Ba3Tb2O5I2 in #136 by r2SCAN+rVV10 => atomic volume 23 Å³/atom
copper zirconium sulfide (CuZr3S6) in #148, compare: mixture by DFT-LDA => volume in the local-density approximation 18.67 Å³/atom, E_form calculated within the LDA -1.461 eV atom⁻¹
SrCaP4O12 in C2 by HSE06 hybrid DFT => theoretical bandgap energy 7.3 eV
rock-salt PbSe in Fm-3m by DFT (PBE) => formation energy from the elements -0.6 eV atom⁻¹ [observed: formation enthalpy = -25.1 kcal/mol (298 K, hot-zone calorimetry)]
scandium tantalum carbide (Sc2Ta3C5) in #12 by DFT (PBE) => volumetric mass density 9.98 g/cm³, cohesive energy Ec 7.90 eV atom⁻¹, total DOS at the Fermi energy 0.20 per eV per atom
vanadium oxyhydroxide in #7 by r2SCAN+U+rVV10 => volumetric mass density 4.24 g/cm³, formation energy with respect to competing phases 7 meV per atom [observed: VO(OH) (montroseite, Pnma): density = 4 g/cm³]
silica in #14 by DFT (PBE) => magnetic moment per atom 0.0 μB/atom
rubidium platinum sulfide (Rb2Pt3S4) in #69 by DFT (PBE) => magnetic moment per atom 0.0 μB/atom
strontium copper oxide (SrCu2O2) in #139 by HSE06 hybrid DFT => theoretical smallest direct band-gap energy Eg,dir 2.81 eV [observed: SrCu2O2 (I41/amd): band gap = 3.2 eV (p-type)]
titanium trisulfide in #11 by vdW-DF-cx => atomic volume 18 Å³/atom [observed: volume = 18.12 Å³/atom (293 K, diffraction)]
neodymium mercury arsenide (NdHg6As) in #129 by r2SCAN meta-GGA (remark: 4f moments left out) => magnetic moment per atom 0.0 μB/atom
ordered Na0.5Li0.5BaH3 in #123 by r2SCAN meta-GGA => formation energy from the elements -0.5 eV atom⁻¹
SrCa5Sn3 intermetallic in #156 by r2SCAN meta-GGA => formation energy from the elements -0.7 eV atom⁻¹
Ba3ZrTe5 in P63/mcm by DFT (PBE) => theoretical bandgap energy 0.0 eV
delafossite silver cobalt oxide in #166 by DFT (PBE) => bulk modulus B 161 GPa
ZnFe2TcO6 in R-3 by r2SCAN meta-GGA => atomic volume 10 Å³/atom